First-principles data

SnSi₂Ge₃ (Pmn2₁, orthorhombic)
functional: PBE
volume: 24.4 Å3/atom

ordered GaAs₀.₂₅P₀.₇₅ (P4̄3m, cubic)
functional: PBEsol+D3
volume: 20.7 Å3/atom

Nb₅Se₂S₂ (C2/m, monoclinic)
functional: GFN1-xTB (tight binding)
volume: 17.6 Å3/atom

Pb2ZrTiO6 (Amm2)
functional: SevenNet-l3i5 (machine-learned potential)
volume: 14.5 Å3/atom

ilmenite CdSnO3 (R-3)
functional: PBE+D3(BJ)
volume: 13.2 Å3/atom

In₅AlN₂Sb₄ (Pm, monoclinic)
functional: r2SCAN
volume: 26.3 Å3/atom

ordered Mg₀.₅Zn₀.₅O (P4/mmm, tetragonal)
functional: SevenNet-l3i5+D3(BJ) (machine-learned potential)
volume: 9.7 Å3/atom

InAl₂PAs₂ (Cm, monoclinic)
functional: PBEsol
volume: 23.6 Å3/atom

CdZnSeTe (R3m, rhombohedral)
functional: Stillinger-Weber (force field)
volume: 28.1 Å3/atom

CuAu-ordered Ga₀.₅Al₀.₅As
functional: PBE
volume: 23.8 Å3/atom

AlInO₃ (R3c, rhombohedral)
functional: PBEsol
volume: 10.2 Å3/atom

ZrGa2-type TiAl₂
functional: LDA
volume: 15.1 Å3/atom
measured: volume = 16.09 Å³/atom (diffraction)

ordered PbSe₀.₅S₀.₅ (P4/mmm, tetragonal)
functional: LDA
volume: 25.8 Å3/atom

ordered PbSi₁.₂₅Ge₀.₇₅ (P3m1, trigonal)
functional: PET-OMat-S (machine-learned potential)
volume: 28.1 Å3/atom

Nb₂WMo₂ (C2/m, monoclinic)
functional: PBEsol
volume: 16.1 Å3/atom

Zr₂TiWSi₈ (C222, orthorhombic)
functional: PBE
volume: 15.2 Å3/atom

CsYCdN₂ (P222, orthorhombic)
functional: PBEsol
volume: 25.1 Å3/atom

1T-PdTe₂
functional: PBEsol
volume: 23.9 Å3/atom
measured: volume = 23.90 Å³/atom (113 K, diffraction)

ordered InBr₀.₅I₀.₅ (Amm2, orthorhombic)
functional: rev-vdW-DF2
volume: 34.8 Å3/atom

FeB-type TiSi (Pnma, orthorhombic)
functional: CHGNet 0.3.0 (machine-learned potential)
volume: 14.8 Å3/atom

Si₄Ge₂CSn (P3m1, trigonal)
functional: MACE-MPA-0 (machine-learned potential)
volume: 20.5 Å3/atom

ferroelectric LiNbO₃ (R3c, rhombohedral)
functional: PET-OMAD-S (machine-learned potential)
volume: 10.5 Å3/atom
measured: volume = 10.63 Å³/atom (293 K, diffraction)

MgSnN₂ (R3m, rhombohedral)
functional: PET-OMAD-S (machine-learned potential)
volume: 14.1 Å3/atom

Sr₄As₂O (I4/mmm, tetragonal)
functional: MACE-MPA-0 (machine-learned potential)
volume: 27.9 Å3/atom